Simulation summary

DFT (LDA) predicts that rhombohedral InSbO3 [R3m] (external pressure of 1.5 GPa) has a calculated E_g of 2.9 eV.
HSE06+D3(BJ) gives Al4O4I3Br [Cm] a calculated E_g of 2.6 eV.
B3LYP predicts that orthorhombic Al3PAs2 [Imm2] (ε_biax = +3% in the (001) plane) has a calculated E_g of 2.5 eV.
hybrid DFT (HSE06) predicts that La2Mn2O3Te2 [I4/mmm] (-2.4% biaxial strain in the (100) plane) has a calculated E_g of 2.1 eV.
hybrid DFT (HSE06) predicts that MgSbAs [Pna21] has a calculated E_g of 1.2 eV.
BEEF-vdW gives tetragonal CaCo2P2 [I4/mmm] a calculated E_g of 0.0 eV.
DD-PBE0 predicts that monoclinic Rb2GaScO4 [P2/m] has a calculated E_g of 5.5 eV.
DFT (r2SCAN) predicts that cubic MoSnO4 [P213] has a calculated E_g of 3.2 eV.
DFT (r2SCAN) predicts that monoclinic Na2CaHfTe4 [P2/m] (external pressure of 4 GPa) has a calculated E_g of 0.4 eV.
hybrid DFT (HSE06) predicts that changchengite (IrBiS) has a calculated E_g of 1.4 eV.
PBEsol+DMFT predicts that Re2FeSn3 [Cmmm] has a calculated E_g of 0.0 eV.
HSEsol predicts that tetragonal Ga2CS [I-42d] has a calculated E_g of 2.4 eV.
RS-DDH predicts that GaAl3BAs5 [R3m] (-1.5% biaxial strain in the (0001) plane) has a calculated E_g of 0.9 eV.
DFT (PBEsol) predicts that Nb3CoAl3Ge2 [P-62m] has a calculated E_g of 0.0 eV.
Experimentally, TiS2 (C6, P-3m1) at ambient pressure has an optical gap of 0.7 eV (298 K, Ti1+xS2, x near 0). HISS predicts that tetragonal TiS2 [P42/mnm] (external pressure of 2 GPa) (remark: doubtful) has a calculated E_g of 0.6 eV.
revM11 gives K3ScCl6 [R-3] a calculated E_g of 10.9 eV.
evGW0@PBEsol predicts that tetragonal B2AsSb [P-4m2] has a calculated E_g of 1.3 eV.
hybrid DFT (HSE06) predicts that tetragonal Ta2NbSn2 [P4/mbm] has a calculated E_g of 0.0 eV.
DFT (PBEsol) predicts that tetragonal MgNiO2 [I41/amd] (ε_biax = +2% in the (001) plane) (remark: not the ground state) has a calculated E_g of 0.0 eV.
Experimentally, SnS2 (2H polytype, hexagonal layered, P-3m1) has a band gap of 2.48 eV (single crystal, 0 K, FTIR optical absorption). hybrid DFT (HSE06) gives SnS2 [Pnnm] a calculated E_g of 0.5 eV.
r2SCAN0 predicts that monoclinic Ge2Zn3O5 [Cm] has a calculated E_g of 4.2 eV.
hybrid DFT (HSE06) gives tetragonal HfCdZn [P4/nmm] a calculated E_g of 0.0 eV.
hybrid DFT (HSE06) predicts that LaPt4Zn [F-43m] has a calculated E_g of 0.0 eV.
hybrid DFT (HSE06) gives MgY2SiO6 [I4/m] a calculated E_g of 5.3 eV.
HISS+SOC predicts that orthorhombic Na3Li3TePo2 [Imm2] (uniaxially strained by +1.5% along [001]) has a calculated E_g of 2.1 eV.
hybrid DFT (HSE06) predicts that orthorhombic YMoN3 [Ama2] has a calculated E_g of 2.0 eV.
mBJ predicts that monoclinic ZnWO4 [P2/c] has a calculated E_g of 3.8 eV.
DFT (PBEsol) predicts that RbKAgNbO4 [I-4] has a calculated E_g of 2.2 eV.
HISS predicts that SnSi2Ge [Cm] has a calculated E_g of 0.7 eV.
hybrid DFT (HSE06) predicts that orthorhombic Fr4Au4Se3S [Imm2] has a calculated E_g of 2.5 eV.
hybrid DFT (HSE06) gives orthorhombic Al6PSb5 [Pmm2] a calculated E_g of 1.3 eV.
PBEsol+D3(BJ) predicts that rhombohedral GaAl4As3Bi2 [R3m] (using the GaAl4As3Sb2 cell parameters) has a calculated E_g of 0.0 eV.